DFT results

hcp Ga / DFT-r2SCAN / resistivity times mean free path, ρλ (in the basal plane): 5.074 10⁻¹⁶ Ω m² / resistivity times mean free path, ρλ (along c): 5.182 10⁻¹⁶ Ω m²
Sn3SiGe4 [Pm] / DFT-r2SCAN / theoretical band gap: 0.00 eV
GeSnS2Se2 [Pm] / BEEF-vdW / volume: 25.7 Å³ per atom
InLaSe2 [R3m], at the lattice parameters of YInSe2 / PET-OMat-S (machine-learned potential) (remark: without LO-TO splitting) / highest zone-center phonon frequency: 164 cm⁻¹
Ta2K3SbO9 [P-3m1] / DFT-r2SCAN (remark: doubtful) / hole mass (harmonic mean over directions): 1.381 m_e
TaNb2Co6Ga3 [Immm] / MACE-MPA-0 (machine-learned potential) / transverse speed of sound in a polycrystal: 2.384 km/s / elastic Debye temperature: 340.4 K
Sn4SrSeS4 [Imm2] / PET-OMAD-S (machine-learned potential) / formation energy: -0.80 eV per atom
α-CO [P213], at 1.5 GPa / PET-OMat-S+D3(BJ) (machine-learned potential) (remark: without LO-TO splitting) / highest zone-center phonon frequency: 2143 cm⁻¹ [experimental value: CO (P213) at ambient pressure: highest zone-centre phonon 2139 cm⁻¹ (Raman scattering)]